First-principles data

We ran DFT-PBEsol on the (110) surface of CsCl-type CsH (space group Pm-3m) (5.4 Å film) (remark: doubtful: it includes the strain energy of another functional's geometry) and found that its γ_surf is 0.2 J m⁻².
When neutral antisite titanium on the tin sublattice (Ti_Sn) in cubic Ti₃Sn (space group No. 221) (supercell of 32 atoms, under tin-rich conditions) is calculated with DFT-PBEsol, the formation energy E_f is 1.6 eV.
We ran DFT-PBE on orthorhombic Mg₂Cd₃ZnTe₆ (space group No. 21) and found that its modulus of rigidity (Hill average) is 14.06 GPa, its E_Hill is 37.33 GPa and its Poisson's ratio from the Hill-averaged bulk and shear moduli is 0.328.
When a (112̄0) slab of rhombohedral SiGe₃ (space group No. 160) (d_slab = 8.0 Å, hydrogen termination) is calculated with PET-MAD-S 1.6 (machine-learned potential), the excess energy per unit surface area vs. the bulk and free H₂ molecules is 0.376 J m⁻².
We ran SevenNet-l3i5 (machine-learned potential) on monoclinic In₂GaAlAs₄ (space group No. 8) and found that its volume per atom is 27 A^3/atom.
We ran DFT-PBE on a (001) slab of rock-salt scandium phosphide (15.9 Å slab) and found that its mean nearest-neighbour distance is 2.629 Å, its z_max − z_min of the slab's atomic positions is 13.45 Å and its shortest nearest-neighbor distance is 2.572 Å.
When As substituting for Te in Mo2S3Te (space group P3m1) (1 in 4) is calculated with PET-OMat-S+D3(BJ) (machine-learned potential), the substitutional energy is 0.0 eV.
We ran MACE-MPA-0 (machine-learned potential) on a (112̄0) slab of trigonal CaAl₂Si₂ (space group No. 164) (4.1 Å slab) and found that its γ_surf is 0.9 J m⁻².
We ran RPBE+D3 on monoclinic In₃GaPAs₃ (space group No. 6) (remark: doubtful: it includes the strain energy of another functional's geometry) and found that its heat of formation is -0.3 eV per atom.
When the (100) surface of Sr4PdPb (space group Pmn21) (5.3 Å film) is calculated with DFT-PBE, the WF is 2.3 eV.
When cubic Nb₃V (space group No. 225) is calculated with PET-OMAD-S (machine-learned potential), the modulus of rigidity (Hill average) is 17.66 GPa, the E_Hill is 50.96 GPa, the highest zone-center phonon frequency of the computed cell is 233.9 cm^-1, the mixing enthalpy (reference states: V and Nb, both in space group Im3̄m) is 46.77 meV atom⁻¹, the Poisson's ratio from the Hill-averaged bulk and shear moduli is 0.443 and the polycrystalline longitudinal sound velocity is 4.545 km/s.
When undoped BaZr0.5Sn0.5O3 (alloy, Pm-3m) is measured, the band gap is 4.2 eV (UV-vis diffuse reflectance at room temperature). We ran HSE06@PBE on the neutral tin self-interstitial (Snᵢ) in tetragonal Ba₂ZrSnO₆ (space group No. 123) (30 atoms per supercell) and found that its computed largest Eg near the Fermi energy is 2.586 eV and its computed E_LUMO − E_HOMO is 1.004 eV.
We ran DFT-r2SCAN on a neutral O vacancy (next to 3 Cd and 1 Zn) in CdZn2O3 (space group P63mc) (48-atom cell) and found that its average outward breathing displacement of the defect's nearest neighbours is -0.191 Å and its greatest distance moved by any host atom is 0.286 Å.
When nitrogen-site carbon (C_N) (4-fold site) in orthorhombic AlB₂N₃ (space group No. 44) (sublattice concentration 1/15) is calculated with PBE0@PBE (remark: doubtful), the computed largest Eg near the Fermi energy is 2.514 eV.
When MgZnBr4 (space group C2/m) is calculated with PBE+D3(BJ), the modulus of rigidity (Hill average) is 11.18 GPa, the E_Hill is 28.57 GPa and the Poisson's ratio from the Hill-averaged bulk and shear moduli is 0.278.
When a (110) slab of monoclinic MoGeSi (space group No. 12) (9.0 Å slab) is calculated with DFT-r2SCAN, the WF is 5.0 eV.
When trigonal Pb₃C₂Ge (space group No. 156) is calculated with PBE+D3(BJ), the density of states N(E) averaged over approximately EF ± 0.4 eV is 0.249 states/eV per atom.
When B substituting for C in Nb2CSn MAX phase (space group P63/mmc) (1 in 8) is calculated with MACE-MPA-0 (machine-learned potential), the substitutional energy is 0.0 eV.
When orthorhombic TiTaSiGe (space group No. 31) is calculated with PET-OMat-S (machine-learned potential), the heat of formation is -0.3 eV per atom.
We ran DFT (LDA) on a (110) slab of B2 AlRu (space group No. 221) (6.3 Å slab) and found that its density of states N(E) averaged over approximately EF ± 0.2 eV is 0.958 states/eV per atom.
When silicon-site gallium (Ga_Si) in monoclinic YScSi₂O₇ (space group No. 5) (sublattice concentration 1/6) is calculated with DFT-PBEsol, the computed largest Eg near the Fermi energy is 4.574 eV and the computed E_LUMO − E_HOMO is 0.000 eV.
We ran PW91 on orthorhombic Tl₂Ga₂TeSe₃ (space group No. 42) (remark: doubtful: the gap is so narrow that the bands may be inverted) and found that its reciprocal of the direction-averaged inverse hole effective mass is 0.416 m0.
We ran MACE-MPA-0 (machine-learned potential) on neutral antisite hafnium on the tantalum sublattice (Hf_Ta) in rhombohedral HfTaCN (space group No. 160) (28-atom supercell, referenced to the pure elements) and found that its formation energy E_f is -1.1 eV.
When neutral interstitial carbon (Cᵢ) in monoclinic W₃GeSi₅ (space group No. 8) (27-atom supercell, referenced to the pure elements) is calculated with DFT (LDA) (remark: doubtful: it includes the strain energy of another functional's geometry), the formation energy E_f is 3.8 eV.